Calculated properties

| crystal | space group | system | functional | remark | result | measured |
|---|---|---|---|---|---|---|
| V2SO6 | P42/mnm | - | PBE+U | - | lattice constant a 4.509 Å; lattice constant c 9.035 Å | - |
| Co3PdMn2 | P3m1 | +4.5% shear strain between [0001] and [11-20] | PET-OMat-S (machine-learned potential) | - | energy relative to the unstrained cell 5.504 meV/atom; shear stress 3.253 GPa | - |
| tetragonal Au1 F4 K1 | I4/mcm | - | DFT (PBE) | - | lattice constant a 6.214 Å; lattice constant c 11.48 Å; density 4.676 g/cm³ | a = 5.99, c = 11.38 Å (KBrF4 type, X-ray powder diffraction), density = 5.07 g/cm³ (KBrF4 type, powder, X-ray density) |
| rhombohedral Co1 Cu1 | R-3m | under 12 GPa | EAM (force field) | - | volume 10.7 Å³/atom | - |
| orthorhombic Al3 Cu2 Rh1 | Fmm2 | under 10 GPa | SCAN | - | calculated band gap 0.00 eV | - |
| alpha-B6O | - | -4.5% [0001] uniaxial strain | DFT (r2SCAN) | - | volume 7.0 Å³/atom | unstrained B6O (R-3m): volume = 7.37 Å³/atom (diffraction) |
| layered LiCoO2 | - | - | DFT (PBEsol) | - | lattice constant a 2.816 Å; lattice constant c 13.80 Å; density 5.145 g/cm³; mean distance to the nearest neighbour 1.951 Å | a = 2.816, c = 14.05 Å (layered α-NaFeO2 type (HT), powder, hydrothermally synthesised, XRD), density = 5.06 g/cm³ (α-NaFeO2 type, theoretical density of the crystal) |
| MnCoNi6 | R-3m | at 8 GPa | DFT (PBEsol) | - | magnetic moment 0.95 μB/atom | - |
| orthorhombic C1 N3 Ti8 | C222 | ε_biax = +1.2% in the (001) plane | DFT (PBE) | - | density of states within about 0.4 eV of the Fermi level 0.526 states/eV per atom | - |
| trigonal ordered In0.5Ga0.5P | P3m1 | +2% strain along [0001], no Poisson relaxation | HSE06@PBE | - | calculated band gap 1.33 eV | unstrained In0.5Ga0.5P (alloy, F-43m): band gap = 1.9 eV (295 K) |
| HfTe2 | P-3m1 | - | r2SCAN+rVV10 | - | volume 30.9 Å³/atom | - |
| Cu3Au-type ZrIr3 | - | ε_biax = +1% in the (001) plane | DFT (r2SCAN) | - | volume 15.7 Å³/atom | unstrained ZrIr3 (Pm-3m): volume = 15.29 Å³/atom (diffraction) |
| CuAu-type PtNi | - | under 16 GPa | SevenNet-0 (machine-learned potential) | - | volume 12.6 Å³/atom | - |
| hexagonal Co3 Ge1 Hf3 Si2 | P-6 | - | SevenNet-l3i5 (machine-learned potential) | - | volume 14.7 Å³/atom | - |
| trigonal ordered Ga2.5In0.5N2As | P3m1 | - | PET-MAD-S 1.6 (machine-learned potential) | - | bulk modulus 80 GPa | - |
| trigonal ordered In0.5Ga0.5N | P3m1 | under 4 GPa | DFT (PBE) | without LO-TO splitting | highest zone-center phonon 646 cm-1 | - |